Computed values

MoHg8P15 (molybdenum mercury phosphide) (space group Cm) | HSE06 | computed VBM–CBM gap 0.0 eV
Pd6Sn5Sb (palladium tin antimonide) (space group Pmn21) | r2SCAN | computed VBM–CBM gap 0.0 eV
Ir2SnSi2 (space group I4/mmm) | r2SCAN+rVV10 | computed VBM–CBM gap 0.0 eV
trirutile Al2TeO6 | HSE06 | computed VBM–CBM gap 4.2 eV
Bi4 Nb10 O36 Tc1 Te1 (space group P-1) | r2SCAN | computed VBM–CBM gap 1.2 eV
Br10 C2 Ca3 Pr4 (space group P-1) | HSE06 (remark: 4f levels left out) | computed VBM–CBM gap 2.4 eV
Rb2Zr2Nb5O10 (space group I4/mmm) | r2SCAN | computed VBM–CBM gap 0.0 eV
B6 Ba17 Hg1 O18 Sb6 (space group P31m) | HSEsol | computed VBM–CBM gap 1.8 eV
RbNaLi6Si8O20 (space group P1) | HSE06 | computed VBM–CBM gap 5.9 eV
HgXe35 (space group P-6m2) | rev-vdW-DF2 | computed VBM–CBM gap 5.2 eV
NiV2MoO9 (space group C2/m) | r2SCAN+U+rVV10 | computed VBM–CBM gap 2.2 eV
AgMg4GaS6 (silver magnesium gallium sulfide) (space group P3) | HSE06 | computed VBM–CBM gap 3.3 eV
B6 Br1 Cs2 K1 O10 (space group Cm) | r2SCAN | computed VBM–CBM gap 5.8 eV
Cs1 N8 Sc4 Y1 Zr2 (space group R-3m) | r2SCAN | computed VBM–CBM gap 0.8 eV
La-Ni-In compound La2Ni2In (space group Cmmm) | PBEsol | computed VBM–CBM gap 0.0 eV; vs observed: La2Ni2In (P4/mbm): band gap 0 eV (a metal, no gap)
Y3Ga3V2O12 (space group Ia-3d) | HSE06 | computed VBM–CBM gap 3.1 eV
B1 Be3 N3 (space group P63/mmc) | r2SCAN | computed VBM–CBM gap 3.2 eV
C1 Si1 (space group P42/mnm) | HSE06 | computed VBM–CBM gap 3.0 eV; vs observed: C1 Si1 (6H, P63mc): band gap 2.86 eV (300 K)
Li1 Mg1 Na1 Si1 Te4 (space group I-4) | HSE06 | computed VBM–CBM gap 2.4 eV
Ge1 Si2 Sn1 (space group I-42d) | DD-r2SCANH with spin-orbit coupling | computed VBM–CBM gap 0.9 eV
Cl2 Ga4 Mg2 O2 S5 (space group P-3m1) | HSE06 | computed VBM–CBM gap 1.7 eV
stibioclaudetite (SbAsO3) | HSE06+D3 | computed VBM–CBM gap 4.5 eV
Ni-Ga-Al compound Ni3Ga2Al (space group P6/mmm) | r2SCAN | computed VBM–CBM gap 0.0 eV
Y2AuAlO5 (space group P31m) | HSE06 | computed VBM–CBM gap 3.8 eV